DFT results

compound & space group & case & method & result & expt. \\
\hline
tungsten & No. 229 & - & EAM (force field) & shear modulus (Hill average) 158.5 GPa; Young's modulus (Hill average) 406.0 GPa; elastic constant C11 514.8 GPa; elastic constant C12 204.8 GPa; elastic constant C44 160.9 GPa; Poisson's ratio (Hill average) 0.280 & shear modulus 160.2 GPa (295 K, Voigt-Reuss-Hill average of ultrasonic elastic constants), Young's modulus 390 GPa, C11 523 GPa (cubic, single crystal, 298 K, adiabatic), C12 198 GPa (bcc, single crystal, 298 K), C44 157 GPa (bcc, single crystal), Poisson's ratio 0.28 (bulk) \\
ordered Sn0.5Si0.5O2 & No. 51 & - & rigid-ion Morse (force field) & shear modulus (Hill average) 22.04 GPa; Young's modulus (Hill average) 61.48 GPa; Poisson's ratio (Hill average) 0.395; longitudinal speed of sound in a polycrystal 6.971 km/s; transverse speed of sound in a polycrystal 2.909 km/s; elastic Debye temperature 347.5 K & - \\
AgBiV2O7 (silver bismuth vanadium oxide) & No. 5 & - & PET-OMAD-S (machine-learned potential) & shear modulus (Hill average) 21.12 GPa; Young's modulus (Hill average) 56.15 GPa & - \\
ordered Cd0.5Zn0.5O & No. 26 & - & SevenNet-l3i5 (machine-learned potential) & shear modulus (Hill average) 26.72 GPa; Young's modulus (Hill average) 74.27 GPa; Poisson's ratio (Hill average) 0.390; longitudinal speed of sound in a polycrystal 4.981 km/s; transverse speed of sound in a polycrystal 2.116 km/s; elastic Debye temperature 291.4 K & - \\
ordered ZnSe0.5Te0.5 & No. 156 & - & PET-MAD-S 1.6 (machine-learned potential) & shear modulus (Hill average) 25.81 GPa; Young's modulus (Hill average) 66.55 GPa; elastic constant C11 87.97 GPa; elastic constant C12 36.46 GPa; elastic constant C13 29.62 GPa; elastic constant C33 106.7 GPa & - \\
Ba2SrSO6 & No. 225 & - & PET-MAD-S 1.6 (machine-learned potential) & shear modulus (Hill average) 69.96 GPa; Young's modulus (Hill average) 176.8 GPa; Poisson's ratio (Hill average) 0.264; longitudinal speed of sound in a polycrystal 6.037 km/s; transverse speed of sound in a polycrystal 3.421 km/s; elastic Debye temperature 474.2 K & - \\
ordered Mg0.5Zn0.5Te & No. 160 & - & DFT-PBEsol & shear modulus (Hill average) 16.07 GPa; Young's modulus (Hill average) 42.75 GPa; elastic constant C11 66.72 GPa; elastic constant C12 29.81 GPa; elastic constant C13 27.20 GPa & - \\
ZnReS4 (zinc rhenium sulfide) & No. 10 & - & PET-OMat-S (machine-learned potential) & shear modulus (Hill average) 43.19 GPa; Young's modulus (Hill average) 112.9 GPa & - \\
ScIn2GaO6 (scandium indium gallium oxide) & No. 146 & - & DFT (LDA) & shear modulus (Hill average) 75.44 GPa; Young's modulus (Hill average) 200.5 GPa; elastic constant C11 328.4 GPa; elastic constant C12 171.7 GPa; elastic constant C13 131.7 GPa & - \\
YScGaN3 (yttrium scandium gallium nitride) & No. 156 & - & SevenNet-0+D3(BJ) (machine-learned potential) & shear modulus (Hill average) 73.93 GPa; Young's modulus (Hill average) 198.2 GPa; elastic constant C11 297.3 GPa; elastic constant C12 167.2 GPa; elastic constant C13 147.5 GPa; elastic constant C33 349.1 GPa & - \\
ScInAl2O6 (scandium indium aluminum oxide) & No. 146 & - & MACE-MPA-0 (machine-learned potential) & shear modulus (Hill average) 96.72 GPa; Young's modulus (Hill average) 243.8 GPa; elastic constant C11 356.2 GPa; elastic constant C12 151.8 GPa; elastic constant C13 85.99 GPa; elastic constant C33 228.1 GPa & - \\
RuCuAl2 intermetallic & No. 123 & - & PET-OMat-S (machine-learned potential) & shear modulus (Hill average) 86.38 GPa; Young's modulus (Hill average) 218.3 GPa; elastic constant C11 244.7 GPa; elastic constant C12 115.8 GPa; elastic constant C13 103.3 GPa; elastic constant C33 250.7 GPa & - \\
Cu3Au-type TiPt3 & - & cell parameters taken from TiAl3 & DFT-PBEsol & shear modulus (Hill average) 107.8 GPa; Young's modulus (Hill average) 277.7 GPa; elastic constant C11 324.4 GPa; elastic constant C12 166.0 GPa; elastic constant C44 132.5 GPa; Poisson's ratio (Hill average) 0.288 & - \\
AgNiAsI & R3m & - & PET-OMat-S (machine-learned potential) & shear modulus (Hill average) 13.28 GPa; Young's modulus (Hill average) 36.92 GPa; elastic constant C11 76.10 GPa; elastic constant C12 36.21 GPa; elastic constant C13 45.70 GPa; elastic constant C33 105.3 GPa & - \\
B2 YMg & - & - & PET-OMAD-S (machine-learned potential) & shear modulus (Hill average) 21.33 GPa; Young's modulus (Hill average) 54.47 GPa; elastic constant C11 51.40 GPa; elastic constant C12 35.32 GPa; elastic constant C44 39.99 GPa; Poisson's ratio (Hill average) 0.277 & shear modulus 26.8 GPa (Voigt average from measured stiffnesses), C11 53.3 GPa, C12 36.4 GPa, C44 39 GPa \\
Y3Si2F & P-4m2 & - & PET-MAD-S 1.6 (machine-learned potential) & shear modulus (Hill average) 14.80 GPa; Young's modulus (Hill average) 41.47 GPa; elastic constant C11 88.54 GPa; elastic constant C12 55.44 GPa; elastic constant C13 62.18 GPa; elastic constant C33 94.07 GPa & - \\
BiSbSe3 & No. 160 & - & PBE+D3(BJ) & shear modulus (Hill average) 25.35 GPa; Young's modulus (Hill average) 62.86 GPa; elastic constant C11 90.07 GPa; elastic constant C12 24.31 GPa; elastic constant C13 25.44 GPa; elastic constant C33 47.89 GPa & - \\
tin(IV) iodide & No. 215 & - & r2SCAN+D3(BJ) & shear modulus (Hill average) 3.55 GPa; Young's modulus (Hill average) 8.70 GPa; elastic constant C11 9.01 GPa; elastic constant C12 3.37 GPa; elastic constant C44 4.14 GPa & - \\
cubic vanadium carbide & - & - & GFN1-xTB (tight binding) & shear modulus (Hill average) 114.0 GPa; Young's modulus (Hill average) 290.3 GPa; elastic constant C11 404.6 GPa; elastic constant C12 117.2 GPa; elastic constant C44 97.66 GPa; Poisson's ratio (Hill average) 0.273 & shear modulus 163 GPa (polycrystal, 298 K), Young's modulus 430 GPa (polycrystal, ultrasonic), Poisson's ratio 0.22 (cubic) \\
Ga7P4As2Sb & Cm & - & GFN1-xTB (tight binding) & shear modulus (Hill average) 33.61 GPa; Young's modulus (Hill average) 85.68 GPa; Poisson's ratio (Hill average) 0.275; Vickers hardness (empirical estimate) 5.075 GPa; longitudinal speed of sound in a polycrystal 4.945 km/s; transverse speed of sound in a polycrystal 2.756 km/s & - \\
zinc-blende GaAs & F-43m & - & DFT-PBEsol & shear modulus (Hill average) 43.18 GPa; Young's modulus (Hill average) 107.3 GPa; elastic constant C11 109.4 GPa; elastic constant C12 49.26 GPa; elastic constant C44 55.00 GPa & shear modulus 46.6 GPa, Young's modulus 116 GPa, C11 122.1 GPa (298 K), C12 53.8 GPa (cubic, single crystal), C44 59.44 GPa (β-ZnS type, single crystal, 298 K) \\
Ba2AlSbO6 & No. 123 & - & DFT-PBEsol & shear modulus (Hill average) 107.1 GPa; Young's modulus (Hill average) 260.3 GPa; elastic constant C11 291.9 GPa; elastic constant C12 95.93 GPa; elastic constant C13 95.37 GPa & - \\
ZnHgSeTe & R3m & - & SevenNet-0 (machine-learned potential) & shear modulus (Hill average) 12.06 GPa; Young's modulus (Hill average) 32.98 GPa; elastic constant C11 57.94 GPa; elastic constant C12 31.60 GPa; elastic constant C13 31.44 GPa; elastic constant C33 70.71 GPa & - \\
Hf2Ti2N3 (hafnium titanium nitride) & No. 160 & - & PET-OMat-S (machine-learned potential) & shear modulus (Hill average) 92.41 GPa; Young's modulus (Hill average) 240.5 GPa; elastic constant C11 362.8 GPa; elastic constant C12 108.8 GPa; elastic constant C13 122.1 GPa; elastic constant C33 385.9 GPa & - \\
Ni3CuAl4 intermetallic & No. 123 & - & PET-OMat-S (machine-learned potential) & shear modulus (Hill average) 67.49 GPa; Young's modulus (Hill average) 175.7 GPa; elastic constant C11 270.4 GPa; elastic constant C12 46.40 GPa; elastic constant C13 127.3 GPa; elastic constant C33 187.5 GPa & - \\
ScAlGaN3 (scandium aluminum gallium nitride) & No. 8 & - & SevenNet-l3i5 (machine-learned potential) & shear modulus (Hill average) 68.51 GPa; Young's modulus (Hill average) 180.2 GPa; Poisson's ratio (Hill average) 0.315; longitudinal speed of sound in a polycrystal 7.839 km/s; transverse speed of sound in a polycrystal 4.073 km/s; elastic Debye temperature 587.8 K & - \\
rock-salt potassium chloride & No. 225 & - & SevenNet-0 (machine-learned potential) & shear modulus (Hill average) 6.63 GPa; Young's modulus (Hill average) 17.05 GPa; elastic constant C11 32.33 GPa; elastic constant C12 3.66 GPa; elastic constant C44 3.73 GPa; Poisson's ratio (Hill average) 0.285 & shear modulus 9.4 GPa (sylvite, 298 K, isotropic average), Young's modulus 24 GPa (298 K, forged single crystal), C11 40 GPa (NaCl type, single crystal), C12 7.11 GPa (NaCl type, single crystal, 298 K, adiabatic), C44 6.2 GPa (rock-salt, single crystal, 293 K), Poisson's ratio 0.27 (sylvite, isotropic polycrystal average) \\
cadmium chloride & No. 166 & cell parameters taken from CdBr2 & rev-vdW-DF2 & shear modulus (Hill average) 4.27 GPa; Young's modulus (Hill average) 10.19 GPa; elastic constant C11 35.48 GPa; elastic constant C12 12.73 GPa; elastic constant C13 -0.77 GPa & - \\
ordered Si0.5Ge0.5 & No. 186 & cell parameters taken from SiSn & DFT (LDA) & shear modulus (Hill average) 41.84 GPa; Young's modulus (Hill average) 77.62 GPa; elastic constant C11 81.44 GPa; elastic constant C12 -6.31 GPa; elastic constant C13 -8.72 GPa; elastic constant C33 88.05 GPa & - \\
Sc5YN6 & C2/m & - & PET-MAD-S 1.6 (machine-learned potential) & shear modulus (Hill average) 155.1 GPa; Young's modulus (Hill average) 362.8 GPa; Poisson's ratio (Hill average) 0.170; longitudinal speed of sound in a polycrystal 9.162 km/s; transverse speed of sound in a polycrystal 5.779 km/s; elastic Debye temperature 830.5 K & - \\
Mg6CdZnSe8 (magnesium cadmium zinc selenide) & No. 65 & - & MACE-MPA-0 (machine-learned potential) & shear modulus (Hill average) 37.99 GPa; Young's modulus (Hill average) 94.71 GPa; Poisson's ratio (Hill average) 0.246; longitudinal speed of sound in a polycrystal 4.895 km/s; transverse speed of sound in a polycrystal 2.839 km/s; elastic Debye temperature 339.8 K & - \\
AgMg2InSe4 & Cm & - & MACE-MPA-0 (machine-learned potential) & shear modulus (Hill average) 14.20 GPa; Young's modulus (Hill average) 38.28 GPa & - \\